Simulation summary

With PBEsol, we obtain for trigonal C3 Si2 Ta1 [P3m1] a near-Fermi-level density of states (DOS, window half-width ≈ 0.4 eV) of 0.319 states/eV per atom.

With PBEsol, we obtain for zinc-blende GaSb [F-43m] a shear modulus (VRH average) of 30.98 GPa, a polycrystalline Young's modulus (Hill) of 77.33 GPa, a C11 of 80.30 GPa, a C12 of 36.59 GPa, a C44 of 39.14 GPa and a polycrystalline Poisson's ratio ν (Hill average) of 0.248. When it is measured, the shear modulus is 34 GPa (polycrystal, 298 K), the Young's modulus is 76 GPa (cubic, 298 K), the C11 is 88.34 GPa (single crystal, 300 K), the C12 is 40.33 GPa (single crystal, 293 K, ultrasonic), the C44 is 43.16 GPa (single crystal, 298 K) and the Poisson's ratio is 0.31 (zincblende).

With LDA, we obtain for orthorhombic Mo1 Ta1 (010) [Cmmm] (film 11.7 angstroms in thickness) a near-Fermi-level density of states (DOS, window half-width ≈ 0.2 eV) of 0.843 states/eV per atom.

Calculations on the (010) surface of Ga2AlAs3 [Imm2] (18.3 Å film) with PET-OMAD-S (machine-learned potential) yield a surface energy σ of 0.63 J m-2.

With PBE, we obtain for CsCl-type ScAg (110) (film 12.2 angstroms in thickness) a surface energy σ of 1.13 J m-2.

Calculations on the (0001) surface of beta-Sn3N4 [P63/m] (8.6 Å film) with PBE (remark: doubtful: the gap is so narrow that the bands may be crossed or inverted) yield a calculated minimum direct energy gap of 0.042 eV. As measured, bulk Sn3N4 (Fd-3m) has a band gap of 1.6 eV (powder, soft X-ray absorption and emission spectroscopy).

Calculations on monoclinic Co1 Ge1 Pt1 Si1 (100) [P2_1] (film 14.3 angstroms in thickness) with LDA yield an electron work function of 4.85 eV.

Calculations on a sheet of NbWS2Te2 [Cm] (1 layer) with r2SCAN+D3(BJ) yield a cleaving energy of 0.53 J m-2.

With r2SCAN, we obtain for Cd substituting for Ga in a sheet of InGa2Al3Te6 (1 in 6) a net spin magnetic moment per cell of 1 Bohr magnetons and a highest spin magnetic moment among all atomic sites of 0.122 Bohr magnetons.

With r2SCAN, we obtain for tantalum on the tungsten site in trigonal N1 Ti1 W1 [P3m1] (on 1 of 9 sublattice sites) a near-Fermi-level density of states (DOS, window half-width ≈ 0.4 eV) of 0.422 states/eV per atom.

With HSE06@PBE, we obtain for GaAl2Sb3 [Imm2] a calculated minimum direct energy gap of 1.602 eV.

Calculations on AlB2-type CrB2 with LDA yield a net spin moment of 0.23 Bohr magnetons per atom.

With WC, we obtain for hexagonal Co3 Ga1 [P6_3/mmc] a near-Fermi-level density of states (DOS, window half-width ≈ 0.2 eV) of 1.287 states/eV per atom, an electron spin polarization in an energy window around EF of -77.27 % and a highest spin magnetic moment among all atomic sites of 1.314 Bohr magnetons.

With PBEsol, we obtain for diamond cubic Si a polycrystalline P-wave velocity of 8.702 km s⁻¹, a vt (polycrystal) of 5.150 km s⁻¹ and a θD from elastic constants of 624.9 K. In the lab, it shows a longitudinal speed of sound of 9050 m/s (average value), a transverse speed of sound of 5.84 km/s (approximate) and a Debye temperature of 640 K (diamond, 300 K).

Calculations on the (100) surface of Cd2SeS [Pmn21] (6.4 Å film) with r2SCAN yield a surface energy σ of 0.43 J m-2.

Calculations on monoclinic ordered MoSSe0.25Te0.75 [Pm] with r2SCAN+D3(BJ) yield a cell parameter a of 5.693 Å, a lattice parameter b of 3.314 Å and a unit-cell edge length c of 13.64 Å.

With PBE, we obtain for rhombohedral ordered Sn0.25Ge0.625Si0.125 [R3m] a near-Fermi-level density of states (DOS, window half-width ≈ 0.4 eV) of 0.094 states/eV per atom.

Calculations on orthorhombic ordered In0.5Ga0.5As0.25Sb0.75 [Amm2] with PBE+D3(BJ) yield a ΔHf of -0.09 eV per atom.

Calculations on orthorhombic C1 Cr8 N3 [C222] with PBE (remark: doubtful: the average over energy may be far from the value at the Fermi level itself, and can even change the other way) yield a near-Fermi-level density of states (DOS, window half-width ≈ 0.4 eV) of 0.918 states/eV per atom.

With LDA, we obtain for the (0001) surface of Mg [R-3m] (13.0 Å film) (remark: doubtful: it includes the strain energy of another functional's geometry) a surface energy σ of 0.63 J m-2. Measurements on Mg (P63/mmc) find a mean surface energy of 0.79 J/m².

Calculations on a neutral niobium monovacancy in hexagonal ordered Ta0.5Nb0.5C [P-6m2] (32-atom simulation cell, with respect to the elemental phases) with LDA (remark: doubtful: it includes the strain energy of another functional's geometry) yield a ΔEf of 5.32 eV.

With PBE, we obtain for the (11-20) surface of CdHgZnS3 [P3m1] (6.1 Å film) a surface energy σ of 0.28 J m-2.

With r2SCAN, we obtain for rhombohedral BiFeO3 [R3c] a highest spin magnetic moment among all atomic sites of 3.747 Bohr magnetons. As measured, it has an ordered moment of 3.75 μB (R3c, for Fe).

With PET-MAD-S 1.6 (machine-learned potential), we obtain for bismuth on the titanium site in δ-TiN (on 1 of 16 sublattice sites) a substitution energy of 8.94 eV.

With LDA, we obtain for a neutral aluminum monovacancy (site 2 of 3) in trigonal ordered Ga0.25Al0.75N [P3m1] (32-atom supercell) (remark: doubtful: the moment doesn't fit the electron count, so bands are partly filled on this k-mesh) a net spin magnetic moment per cell of 1.625 Bohr magnetons and a highest spin magnetic moment among all atomic sites of 0.387 Bohr magnetons.

Calculations on monoclinic Ge2 Si1 (100) [C2/m] (5.9 Å film with H-terminated surfaces) with r2SCAN yield a γ (relative to bulk and molecular H2) of 0.242 J m-2.

Calculations on the (001) surface of MgCuAl2 [Cmcm] (10.6 Å film) with PBEsol yield a near-Fermi-level density of states (DOS, window half-width ≈ 0.2 eV) of 0.463 states/eV per atom.

With PBE, we obtain for the (11-20) surface of TaNb2P3 [P-6m2] (6.7 Å film) an average nearest-neighbor distance of 2.482 Å, a film thickness (nucleus to nucleus) of 5.067 Å and a shortest interatomic distance of 2.458 Å.

Calculations on a thin (111)-oriented layer of Cu (about 10 Å thick, with nickel in place of the outermost copper) with PBEsol yield an average nearest-neighbor distance of 2.480 Å, a thickness excluding van der Waals radii of 8.107 Å and a minimum distance d_min from a substitution site to any atom in the rest of the slab of 2.467 Å.

With HSE06@PBE, we obtain for orthorhombic ordered Cs1.5Rb0.5PdBiAs [Amm2] a calculated Eg of 1.07 eV.

Calculations on MnP-type PtSi with WC yield a near-Fermi-level density of states (DOS, window half-width ≈ 0.2 eV) of 0.243 states/eV per atom.

Calculations on orthorhombic Pd1 Pt1 Si2 (010) [Pmn2_1] (film 5.6 angstroms in thickness) with PBEsol yield an average nearest-neighbor distance of 2.398 Å, a film thickness (nucleus to nucleus) of 4.467 Å and a shortest interatomic distance of 2.371 Å.